Relaxed structures from a DFT study of Re on Zr's site in ZrSiO4 (I41/amd)

They can include metastable forms and reference structures, such as a clean host or a free molecule. Learned potentials proposed many of the starting structures, and made any amorphous part.

A periodic cell (O64ReSi16Zr15, charge +1, net moment 2 μB), relaxed in DD-RSH-CAM with forces of up to 0.16 eV/Å left:
96
Lattice="6.6226 -6.6226 5.988 6.6226 6.6226 5.988 -6.6226 -6.6226 5.988" pbc="T T T"
O -1.211 -1.667 2.672
O 1.211 -1.667 2.672
Si 0 -1.671 3.743
Zr 3.326 1.653 3.75
O 3.36 -2.871 4.191
O 3.377 -0.455 4.185
O 0 -2.874 4.821
O 0 -0.474 4.841
Zr -0.001 -4.975 5.236
Si 3.41 -1.661 5.26
O -4.531 -4.975 5.671
O -2.109 -4.97 5.661
O 2.109 -4.97 5.66
O 4.53 -4.974 5.671
O 2.1 1.646 5.67
O 4.514 1.666 5.659
O 2.196 -1.657 6.339
O 4.654 -1.659 6.349
Si -3.316 -4.97 6.745
Si 3.315 -4.97 6.745
Zr 0 -1.663 6.72
Si 3.313 1.652 6.743
Zr 6.623 4.931 6.749
Re 6.623 -1.779 6.899
O 6.623 -6.162 7.148
O 0 -3.743 7.126
O 6.623 0.31 7.134
O 0 -6.169 7.171
O 6.622 -3.752 7.17
O 6.623 2.779 7.162
O -3.305 -6.178 7.826
O 3.305 -6.177 7.826
O -3.339 -3.75 7.809
O 3.339 -3.75 7.809
O 3.314 0.439 7.819
O 3.315 2.856 7.83
Zr -3.298 -8.283 8.248
Zr 3.298 -8.284 8.249
Si 0 -4.935 8.226
Si 6.623 1.549 8.215
Si 6.623 -4.988 8.256
Zr 3.269 -1.659 8.255
O -1.202 -1.657 8.648
O 1.202 -1.657 8.648
O 5.469 -1.692 8.594
O 7.776 -1.692 8.595
O -1.202 -8.328 8.672
O 1.202 -8.328 8.672
O 5.413 -4.982 9.32
O 7.832 -4.982 9.32
O -1.225 -4.871 9.277
O 1.225 -4.871 9.277
O 5.418 1.593 9.303
O 7.827 1.593 9.303
Zr 3.296 -4.97 9.739
Si 0 -1.648 9.736
Zr 3.319 1.655 9.738
Zr 9.927 1.656 9.737
Si 0 -8.195 9.755
Si 6.623 -1.68 9.762
O 3.338 -2.855 10.15
O 9.908 -2.855 10.15
O 3.263 -9.494 10.179
O 3.246 -7.078 10.173
O 3.322 -0.457 10.153
O 9.924 -0.457 10.153
O 0 -6.866 10.6
O 6.623 -2.886 10.806
O 0 -2.835 10.827
O 6.623 -0.467 10.802
O 0 -0.433 10.805
O 0 -9.293 10.996
Zr 0 -11.616 11.222
Si 3.213 -8.284 11.248
Zr 0.001 -4.956 11.201
Zr 6.623 -4.985 11.244
Si 3.315 -1.658 11.243
Si 9.931 -1.659 11.243
O 2.109 -4.957 11.648
O 4.523 -4.976 11.658
O 1.968 -8.281 12.337
O 4.427 -8.279 12.327
O 2.102 -1.662 12.311
O 4.525 -1.658 12.318
O 8.721 -1.658 12.318
O 11.144 -1.662 12.312
Si 3.31 -4.97 12.731
Zr 6.623 -1.666 12.766
O 6.623 -3.771 13.138
O 6.623 -6.191 13.169
O 3.309 -6.184 13.807
O 3.308 -3.766 13.818
Zr 3.354 -8.282 14.242
Si 6.623 -4.964 14.228
O 5.425 -4.937 15.321
O 7.821 -4.937 15.32

A periodic cell (O64ReSi16Zr15, net moment 3 μB), relaxed in DD-RSH-CAM with forces of up to 0.15 eV/Å left:
96
Lattice="6.6226 -6.6226 5.988 6.6226 6.6226 5.988 -6.6226 -6.6226 5.988" pbc="T T T"
O -1.21 -1.651 2.659
O 1.21 -1.65 2.659
Si 0 -1.65 3.728
Zr 3.317 1.66 3.742
O 3.35 -2.855 4.166
O 3.351 -0.444 4.166
O 0 -2.852 4.813
O 0 -0.448 4.813
Zr 0.001 -4.949 5.248
Si 3.392 -1.649 5.25
O -4.521 -4.959 5.653
O -2.105 -4.954 5.662
O 2.106 -4.954 5.662
O 4.522 -4.959 5.653
O 2.105 1.655 5.662
O 4.522 1.659 5.654
O 2.155 -1.649 6.313
O 4.6 -1.648 6.337
Si -3.319 -4.957 6.734
Si 3.32 -4.957 6.734
Zr 0.001 -1.647 6.707
Si 3.318 1.658 6.734
Zr 6.623 4.974 6.723
O 0 -3.733 7.138
Re 6.623 -1.652 7.098
O 0 -6.149 7.162
O 6.623 -6.127 7.151
O 6.624 -3.687 7.187
O 6.623 0.389 7.186
O 6.623 2.827 7.152
O -3.315 -6.164 7.814
O 3.315 -6.164 7.814
O -3.326 -3.745 7.806
O 3.327 -3.745 7.806
O 3.327 0.447 7.807
O 3.316 2.865 7.814
Zr -3.3 -8.273 8.231
Zr 3.301 -8.272 8.232
Si 0.001 -4.935 8.227
Si 6.623 -4.937 8.239
Zr 3.267 -1.65 8.227
Si 6.623 1.637 8.239
O -1.206 -8.272 8.625
O 1.207 -8.272 8.625
O -1.2 -1.65 8.637
O 1.201 -1.65 8.637
O 5.422 -1.649 8.71
O 7.824 -1.649 8.71
O -1.219 -4.905 9.284
O 1.22 -4.905 9.284
O 5.416 -4.944 9.317
O 7.831 -4.944 9.317
O 5.415 1.645 9.318
O 7.831 1.645 9.318
Si 0 -8.272 9.731
Zr 3.308 -4.962 9.729
Si 0 -1.649 9.732
Zr 3.303 1.664 9.73
Zr 9.942 1.664 9.731
Si 6.623 -1.65 9.825
O 3.31 -2.854 10.144
O 9.936 -2.854 10.145
O 3.311 -0.445 10.144
O 9.936 -0.445 10.144
O 3.273 -9.478 10.155
O 3.272 -7.066 10.155
O 0 -9.569 10.658
O 0 -6.974 10.656
O 0 -2.855 10.806
O 6.623 -2.867 10.847
O 0 -0.443 10.805
O 6.623 -0.432 10.847
Zr 0 -11.537 11.195
Si 3.232 -8.272 11.238
Zr -0.001 -5.005 11.192
Zr 6.622 -4.974 11.234
Si 3.307 -1.649 11.227
Si 9.939 -1.649 11.226
O 2.101 -4.963 11.641
O 4.517 -4.968 11.65
O 2.023 -8.271 12.325
O 4.468 -8.272 12.302
O 2.101 -1.649 12.301
O 4.519 -1.649 12.297
O 8.727 -1.649 12.297
O 11.145 -1.649 12.302
Si 3.304 -4.964 12.721
Zr 6.623 -1.65 12.775
O 6.623 -6.187 13.125
O 6.623 -3.773 13.148
O 3.295 -6.176 13.795
O 3.306 -3.758 13.802
Zr 3.357 -8.272 14.217
Si 6.623 -4.985 14.214
O 5.405 -5.015 15.273
O 7.84 -5.015 15.273

A periodic cell (O64ReSi16Zr15, charge -1, net moment 2 μB), relaxed in DD-RSH-CAM with forces of up to 0.16 eV/Å left:
96
Lattice="6.6226 -6.6226 5.988 6.6226 6.6226 5.988 -6.6226 -6.6226 5.988" pbc="T T T"
O -1.214 -1.652 2.669
O 1.215 -1.652 2.67
Si 0 -1.652 3.732
Zr 3.323 1.663 3.741
O 3.335 -2.856 4.165
O 3.341 -0.445 4.163
O 0.001 -2.856 4.812
O 0.001 -0.447 4.814
Zr -0.001 -4.951 5.245
Si 3.365 -1.65 5.253
O -4.516 -4.963 5.652
O -2.103 -4.955 5.665
O 2.103 -4.954 5.664
O 4.516 -4.963 5.651
O 2.102 1.656 5.663
O 4.514 1.663 5.65
O 4.548 -1.654 6.347
O 2.124 -1.649 6.307
Si -3.317 -4.958 6.735
Si 3.317 -4.957 6.734
Zr -0.001 -1.649 6.719
Si 3.316 1.659 6.733
Zr 6.623 4.968 6.722
O 0 -3.739 7.133
Re 6.621 -1.673 7.13
O 6.623 -6.18 7.172
O 0.001 -6.15 7.172
O 6.622 -3.762 7.156
O 6.622 0.436 7.151
O 6.622 2.863 7.174
O -3.313 -6.167 7.81
O 3.312 -6.167 7.81
O 3.328 -3.75 7.81
O -3.327 -3.75 7.81
O 3.318 0.452 7.81
O 3.317 2.867 7.809
Zr -3.301 -8.274 8.231
Zr 3.302 -8.274 8.234
Si 6.623 -4.967 8.235
Si 0 -4.933 8.234
Zr 3.295 -1.647 8.22
Si 6.623 1.641 8.23
O -1.21 -8.284 8.603
O 1.211 -8.284 8.602
O -1.203 -1.651 8.641
O 1.203 -1.651 8.641
O 5.379 -1.628 8.773
O 7.865 -1.63 8.772
O 5.415 -4.959 9.319
O 7.831 -4.958 9.319
O -1.228 -4.887 9.277
O 1.229 -4.887 9.277
O 5.415 1.642 9.318
O 7.831 1.642 9.318
Si 0.001 -8.267 9.71
Zr 3.3 -4.96 9.732
Si 0 -1.647 9.734
Zr 3.303 1.661 9.73
Zr 9.943 1.662 9.727
Si 6.623 -1.645 9.819
O 3.3 -2.858 10.148
O 9.945 -2.857 10.148
O 3.288 -9.48 10.153
O 3.282 -7.067 10.152
O 3.29 -0.438 10.152
O 9.955 -0.438 10.152
O 0 -9.565 10.627
O 0 -6.922 10.55
O 0 -2.854 10.811
O 6.623 -2.87 10.847
O 0 -0.436 10.803
O 6.624 -0.435 10.869
Zr 0.001 -11.51 11.211
Si 3.259 -8.273 11.24
Zr 0.001 -5.03 11.212
Zr 6.622 -4.972 11.234
Si 3.301 -1.649 11.223
Si 9.944 -1.649 11.222
O 2.109 -4.96 11.639
O 4.522 -4.966 11.652
O 2.076 -8.277 12.334
O 4.501 -8.271 12.294
O 2.103 -1.653 12.306
O 11.142 -1.652 12.307
O 4.515 -1.648 12.289
O 8.731 -1.649 12.29
Si 3.308 -4.964 12.722
Zr 6.622 -1.651 12.762
O 6.623 -6.183 13.131
O 6.624 -3.772 13.146
O 3.305 -6.171 13.798
O 3.306 -3.754 13.797
Zr 3.328 -8.27 14.205
Si 6.623 -4.98 14.219
O 5.4 -5.002 15.271
O 7.846 -5.002 15.27

A periodic cell (O64ReSi16Zr15, charge -2, net moment 1 μB), relaxed in DD-RSH-CAM with forces of up to 0.13 eV/Å left:
96
Lattice="6.6226 -6.6226 5.988 6.6226 6.6226 5.988 -6.6226 -6.6226 5.988" pbc="T T T"
O -1.215 -1.65 2.678
O 1.216 -1.65 2.678
Si 0 -1.649 3.737
Zr 3.327 1.669 3.74
O 3.343 -2.856 4.158
O 3.343 -0.442 4.159
O 0 -2.861 4.808
O 0 -0.437 4.808
Zr 0.001 -4.972 5.233
Si 3.362 -1.649 5.251
O -2.107 -4.965 5.659
O 2.107 -4.965 5.659
O -4.523 -4.944 5.658
O 4.524 -4.944 5.658
O 4.523 1.645 5.659
O 2.108 1.666 5.659
O 2.089 -1.649 6.269
O 4.516 -1.649 6.362
Si -3.316 -4.962 6.731
Si 3.317 -4.962 6.731
Zr 0.001 -1.65 6.715
Si 3.317 1.663 6.733
Zr 6.623 4.974 6.728
O 0 -6.16 7.144
O 0 -3.75 7.133
O 6.624 -6.182 7.179
O 6.623 -3.764 7.179
O 6.623 0.465 7.178
O 6.623 2.883 7.178
Re 6.623 -1.651 7.346
O -3.32 -6.174 7.801
O 3.32 -6.174 7.8
O -3.301 -3.766 7.814
O 3.302 -3.765 7.814
O 3.302 0.466 7.815
O 3.32 2.876 7.802
Zr -3.299 -8.271 8.231
Zr 3.3 -8.27 8.231
Si 6.623 -4.969 8.241
Si 0 -4.95 8.221
Zr 3.28 -1.651 8.203
Si 6.623 1.671 8.24
O -1.208 -8.273 8.588
O 1.209 -8.273 8.588
O -1.192 -1.649 8.634
O 1.192 -1.649 8.635
O 8.067 -1.65 8.888
O 5.179 -1.649 8.888
O 5.412 -4.968 9.322
O 7.834 -4.968 9.321
O -1.223 -4.918 9.27
O 1.224 -4.918 9.27
O 5.412 1.669 9.321
O 7.833 1.669 9.321
Si 0 -8.271 9.699
Zr 3.297 -4.953 9.726
Si 0 -1.649 9.736
Si 6.623 -1.649 9.693
Zr 3.297 1.654 9.73
Zr 9.949 1.654 9.731
O 3.28 -9.478 10.146
O 3.28 -7.065 10.147
O 3.221 -2.878 10.178
O 10.026 -2.878 10.178
O 3.22 -0.421 10.178
O 10.025 -0.421 10.178
O 0 -9.596 10.573
O 0 -6.947 10.574
O 0 -2.86 10.808
O 6.622 -2.859 10.796
O 0 -0.439 10.808
O 6.623 -0.44 10.797
Zr 0 -11.494 11.217
Si 3.261 -8.272 11.24
Zr -0.001 -5.051 11.214
Zr 6.622 -4.949 11.219
Si 3.279 -1.649 11.22
Si 9.966 -1.649 11.22
O 2.1 -4.977 11.646
O 4.514 -4.956 11.647
O 4.534 -8.272 12.257
O 8.736 -1.65 12.27
O 2.098 -1.65 12.327
O 4.51 -1.649 12.27
O 11.148 -1.65 12.327
O 2.108 -8.272 12.35
Si 3.306 -4.96 12.721
Zr 6.623 -1.649 12.695
O 6.623 -6.171 13.12
O 6.623 -3.762 13.132
O 3.32 -6.156 13.803
O 3.303 -3.748 13.79
Zr 3.343 -8.273 14.192
Si 6.623 -4.972 14.21
O 5.399 -5.004 15.258
O 7.847 -5.004 15.258

A periodic cell (O64ReSi16Zr15, charge -3), relaxed in DD-RSH-CAM with forces of up to 0.24 eV/Å left:
96
Lattice="6.6226 -6.6226 5.988 6.6226 6.6226 5.988 -6.6226 -6.6226 5.988" pbc="T T T"
O -1.225 -1.646 2.72
O 1.226 -1.632 2.708
Si 0.006 -1.649 3.761
Zr 3.341 1.635 3.765
O 3.29 -2.873 4.112
O 3.372 -0.466 4.183
O 0.017 -2.865 4.829
O 0.007 -0.451 4.851
Zr 0.025 -4.96 5.234
Si 3.344 -1.705 5.236
O -2.07 -4.978 5.688
O 2.116 -4.968 5.676
O -4.47 -4.941 5.665
O 4.522 -4.915 5.683
O 2.118 1.656 5.699
O 4.52 1.662 5.659
Re 6.698 -2.137 6.18
O 4.521 -1.821 6.318
O 2.112 -1.66 6.288
Si 3.325 -4.97 6.749
Zr 6.624 5.015 6.697
Si -3.29 -4.969 6.751
Zr 0.023 -1.649 6.769
Si 3.332 1.648 6.753
O 0.056 -6.143 7.116
O 6.636 0.585 7.123
O 0.016 -3.747 7.166
O 6.629 2.972 7.217
O 6.62 -6.256 7.282
O 6.737 -3.815 7.377
O -3.341 -6.188 7.81
O 3.343 -6.195 7.809
O 3.333 0.44 7.819
O 3.337 2.862 7.813
O -3.276 -3.79 7.855
O 3.304 -3.796 7.856
Zr -3.329 -8.28 8.211
Zr 3.327 -8.289 8.234
Si 0.021 -4.966 8.229
Zr 3.4 -1.683 8.213
Si 6.631 1.713 8.238
Si 6.652 -5.056 8.333
O -1.231 -8.024 8.462
O 1.212 -8.227 8.59
O -1.204 -1.669 8.65
O 1.216 -1.676 8.645
O 7.906 -1.655 8.77
O 5.282 -1.657 8.871
O -1.205 -5.001 9.277
O 1.234 -4.997 9.289
O 5.422 1.68 9.332
O 7.84 1.686 9.33
O 7.857 -5.064 9.415
O 5.425 -5.018 9.392
Si -0.063 -8.137 9.566
Zr 3.308 -4.979 9.747
Si 0.007 -1.687 9.738
Si 6.625 -1.664 9.707
Zr 3.292 1.635 9.745
Zr 9.979 1.638 9.735
O 3.34 -9.5 10.129
O 3.29 -7.088 10.164
O 3.243 -2.895 10.168
O 9.972 -2.888 10.175
O 3.239 -0.438 10.172
O 9.969 -0.446 10.181
O -0.44 -9.484 10.314
O 0.007 -7.042 10.729
O 0.002 -2.94 10.773
O 6.65 -2.874 10.82
O 0.019 -0.53 10.842
O 6.646 -0.447 10.812
Si 3.34 -8.313 11.229
Si 3.282 -1.668 11.208
Si 9.953 -1.667 11.228
Zr 0.013 -5.016 11.295
Zr 6.64 -4.97 11.28
Zr 0.026 -11.169 11.374
O 2.126 -4.963 11.639
O 4.53 -4.994 11.681
O 4.514 -1.675 12.236
O 2.178 -8.417 12.322
O 4.566 -8.27 12.279
O 2.111 -1.676 12.327
O 8.739 -1.667 12.288
O 11.14 -1.676 12.326
Si 3.311 -4.983 12.735
Zr 6.622 -1.628 12.653
O 6.681 -6.158 13.162
O 6.601 -3.738 13.162
O 3.272 -6.193 13.796
O 3.311 -3.761 13.784
Zr 3.24 -8.297 14.217
Si 6.62 -4.95 14.253
O 5.343 -5.051 15.206
O 7.85 -4.883 15.29

A periodic cell (O64ReSi16Zr15, charge -2, atomic moments summing to 1 μB), relaxed in r2SCAN:
96
Lattice="6.6226 -6.6226 5.988 6.6226 6.6226 5.988 -6.6226 -6.6226 5.988" pbc="T T T"
O -1.231 -1.655 2.68
O 1.218 -1.655 2.68
Si -0.007 -1.656 3.745
Zr 3.311 1.672 3.746
O 3.304 -2.879 4.162
O 3.305 -0.432 4.163
O -0.008 -2.885 4.798
O -0.008 -0.427 4.798
Zr -0.005 -4.985 5.237
Si 3.307 -1.655 5.237
O -4.524 -4.978 5.664
O -2.091 -4.958 5.674
O 2.079 -4.959 5.674
O 4.511 -4.977 5.665
O 2.079 1.648 5.674
O 4.511 1.666 5.665
Re 6.615 -1.655 6.123
O 2.078 -1.656 6.291
O 4.523 -1.656 6.303
Si -3.315 -4.962 6.741
Si 3.302 -4.962 6.742
Zr -0.005 -1.655 6.738
Si 3.302 1.651 6.741
Zr 6.616 4.967 6.766
O -0.005 -3.741 7.131
O 6.617 -3.699 7.108
O 6.618 0.389 7.108
O -0.007 -6.175 7.201
O 6.617 -6.173 7.212
O 6.617 2.862 7.213
O -3.31 -6.182 7.813
O 3.297 -6.183 7.813
O -3.331 -3.744 7.81
O 3.317 -3.744 7.81
O 3.317 0.433 7.809
O 3.297 2.872 7.813
Zr -3.298 -8.278 8.247
Zr 3.285 -8.278 8.246
Si -0.006 -4.927 8.241
Si 6.616 -4.875 8.214
Zr 3.385 -1.655 8.244
Si 6.617 1.565 8.215
O -1.224 -8.277 8.681
O 1.211 -8.278 8.682
O -1.229 -1.655 8.656
O 1.218 -1.655 8.658
O 5.293 -1.656 8.862
O 7.942 -1.655 8.866
O -1.248 -4.854 9.276
O 1.235 -4.854 9.277
O 5.398 -4.915 9.304
O 7.834 -4.916 9.304
O 5.398 1.604 9.304
O 7.835 1.605 9.305
Zr 3.299 -4.951 9.733
Si -0.006 -1.655 9.723
Zr 3.299 1.64 9.732
Zr 9.934 1.64 9.733
Si -0.007 -8.278 9.803
Si 6.616 -1.656 9.751
O 3.306 -9.501 10.151
O 3.305 -7.055 10.152
O 3.263 -2.887 10.195
O 9.973 -2.887 10.194
O 3.263 -0.423 10.195
O 9.973 -0.423 10.195
O -0.009 -9.767 10.566
O -0.007 -6.788 10.566
O -0.007 -2.85 10.828
O -0.006 -0.462 10.829
O 6.614 -2.872 10.864
O 6.615 -0.439 10.864
Si 3.302 -8.278 11.227
Zr 6.617 -4.948 11.226
Si 3.295 -1.655 11.242
Si 9.938 -1.655 11.243
Zr -0.007 -11.643 11.252
Zr -0.007 -4.913 11.252
O 2.099 -4.955 11.652
O 4.531 -4.976 11.662
O 2.086 -8.279 12.292
O 4.531 -8.278 12.281
O 2.085 -1.655 12.328
O 4.517 -1.655 12.317
O 8.714 -1.655 12.316
O 11.148 -1.655 12.329
Si 3.308 -4.972 12.729
Zr 6.616 -1.655 12.764
O 6.618 -6.192 13.119
O 6.616 -3.758 13.19
O 3.291 -6.19 13.797
O 3.313 -3.751 13.801
Zr 3.226 -8.278 14.233
Si 6.617 -5.006 14.229
O 5.375 -5.081 15.264
O 7.857 -5.078 15.266
